First-principles data

BaAgBiSe3 (space group Cmcm, no. 63); r²SCAN+rVV10; volume 27.5 Å^3/atom
KGaTe2 (space group I-42d, no. 122); r²SCAN+rVV10; volume 35.1 Å^3/atom
Nd3Mg2Sb3 (space group P63/mcm); r²SCAN+rVV10; volume 27.9 Å^3/atom
Sc3Se3S (space group Pm-3m); r²SCAN+rVV10; volume 21.4 Å^3/atom
GeSi7 (space group I-43m, no. 217); r²SCAN; volume 20.4 Å^3/atom
Ba4Au3Ga (space group Pmm2, no. 25); r²SCAN+rVV10; volume 33.3 Å^3/atom
Na4Cu3FeO8 (space group C2/m, no. 12); r²SCAN+U; volume 10.9 Å^3/atom
Sc6Se2S3 (space group C2/m, no. 12); GGA-PBEsol; volume 19.2 Å^3/atom
pyrite-type lead dioxide; r²SCAN; volume 12.9 Å^3/atom; vs lab value: PbO2 (P42/mnm): volume = 13.87 Å³/atom (diffraction)
Ag2HgSnTe2S2 (space group C2, no. 5); r²SCAN; volume 28.8 Å^3/atom
B1 barium telluride; r²SCAN; volume 44.0 Å^3/atom; vs lab value: volume = 42.62 Å³/atom (diffraction)
Sc3SbTe3 (space group I4132, no. 214); r²SCAN+rVV10; volume 28.4 Å^3/atom
CaV2O6 (calcium metavanadate) (space group C2/m, no. 12); r²SCAN+U; volume 14.2 Å^3/atom
Ag2Se (space group P212121); r²SCAN+rVV10; volume 19.6 Å^3/atom; vs lab value: volume = 19.80 Å³/atom (diffraction)
Ba2WO5 (space group Pnma); HSE; volume 15.4 Å^3/atom
rock salt thorium monoselenide; r²SCAN; volume 26.2 Å^3/atom; vs lab value: volume = 25.19 Å³/atom (diffraction)
Y3AlSe6 (space group Cmc21, no. 36); r²SCAN; volume 26.1 Å^3/atom
KCdAs (space group P4/nmm, no. 129); r²SCAN+rVV10; volume 26.9 Å^3/atom
TiSnO4 (space group Cmmm, no. 65), treated as non-magnetic; r²SCAN; volume 11.2 Å^3/atom
La4B2N5 (space group C2/m, no. 12); optB86b-vdW; volume 14.8 Å^3/atom
CaCdGe (space group P-62m, no. 189); rev-vdW-DF2; volume 22.8 Å^3/atom
FeB-type YCu; r²SCAN; volume 21.5 Å^3/atom
AgCd2AlSe4 (space group Pmn21, no. 31); HSE; volume 26.9 Å^3/atom
Ba2Zn3Si (space group Fmmm); r²SCAN; volume 27.7 Å^3/atom
Y3Ge4 (space group Cmcm, no. 63); r²SCAN; volume 22.2 Å^3/atom
CrP2O7 (space group P-1, no. 2); r²SCAN+U; volume 13.3 Å^3/atom
Ca2TmNbO6 (space group Imm2, no. 44); r²SCAN; volume 14.1 Å^3/atom
Sc3InS6 (space group C2/c, no. 15); HSE; volume 21.9 Å^3/atom
Ba2GeO4 (barium orthogermanate) (space group I4/mmm, no. 139); r²SCAN0; volume 14.6 Å^3/atom
inverse spinel cadmium stannate (space group Imma, no. 74); HSE; volume 14.0 Å^3/atom; vs lab value: Cd2SnO4 (Pbam): volume = 12.51 Å³/atom (diffraction)
RbSrTaS4 (space group Pnma); r²SCAN+rVV10; volume 27.5 Å^3/atom
γ-barium pentafluoroaluminate; r²SCAN+rVV10; volume 13.1 Å^3/atom; vs lab value: volume = 13.47 Å³/atom (diffraction)